Calculated properties

| Formula | Symmetry | Case | experiment | Method | Result |
|---|---|---|---|---|---|
| chalcopyrite ZnSnAs2 | I-42d | Co substituting for Sn, 1 in 10 | - | GGA-PBEsol | lattice constant a 5.787 Å; lattice constant c 11.65 Å; mean distance from the doped site to its 4 nearest neighbours 2.261 Å; change in volume per atom -2.708 % |
| Co2Ni7 | P-31m | - | - | r2SCAN meta-GGA | lattice constant a 4.257 Å; lattice constant c 6.047 Å; density 9.249 g/cm³; mean distance to the nearest neighbour 2.452 Å; shortest distance between two atoms 2.450 Å |
| RaPdO2 | Cmcm | N on the O site (NO), 1 in every 16 substituted | - | HSE06 hybrid DFT | lattice constant a 5.995 Å; lattice constant b 9.353 Å; lattice constant c 5.346 Å; mean distance from the doped site to its 2 nearest neighbours 1.940 Å; change in volume per atom 0.296 % |
| Ir2ZnGa | Fm-3m | Cd on the Ga site (CdGa), 1 in every 8 substituted | - | r2SCAN meta-GGA | lattice constant a 6.044 Å; mean distance from the doped site to its 8 nearest neighbours 2.701 Å; change in volume per atom 1.377 % |
| SnPb5SeTe5 | Pm | - | - | HSE06 hybrid DFT | lattice constant a 7.895 Å; lattice constant b 4.547 Å; lattice constant c 11.19 Å; density 7.737 g/cm³; mean distance to the nearest neighbour 3.094 Å; β of the conventional cell 90.39 ° |
| Pd2Bi | P-62m | - | - | r2SCAN meta-GGA | lattice constant a 7.718 Å; lattice constant c 3.282 Å |
| V5S8 | C2/m | Bi substituting for V (site 1 of 3), 1 in 10 | - | r2SCAN meta-GGA | lattice constant a 12.16 Å; lattice constant b 6.947 Å; lattice constant c 8.342 Å; mean distance from the doped site to its 6 nearest neighbours 2.737 Å; change in volume per atom 12.73 % |
| ordered Cd0.375Zn0.625Te | Cm | - | - | r2SCAN meta-GGA | lattice constant a 7.673 Å; lattice constant b 4.430 Å; lattice constant c 29.29 Å |
| calcite lutetium borate | - | - | a = 4.914, c = 16.21 Å (powder diffraction); LuBO3 (phase not stated): density = 6.9 g/cm³ | r2SCAN meta-GGA | lattice constant a 4.915 Å; lattice constant c 16.16 Å; density 6.892 g/cm³; mean distance to the nearest neighbour 1.549 Å; mean distance from Lu to its 6 nearest neighbours 2.234 Å |
| ordered In0.75Al0.25Sb | I-42m | - | - | r2SCAN meta-GGA | lattice constant a 6.463 Å; lattice constant c 12.88 Å |
| KLaTi2O6 | P4/mmm | N on the O site (NO) (site 2 of 3), with 8.33% nitrogen | - | r2SCAN meta-GGA | lattice constant a 3.910 Å; lattice constant c 7.895 Å; mean distance from the doped site to its 2 nearest neighbours 2.037 Å; change in volume per atom 0.932 % |
| In5Ga3P8 | Cm | Pb substituting for In (site 3 of 5), 1 in 15 | - | r2SCAN meta-GGA | lattice constant a 7.052 Å; lattice constant b 4.071 Å; lattice constant c 26.77 Å; mean distance from the doped site to its 4 nearest neighbours 2.645 Å; change in volume per atom 1.078 % |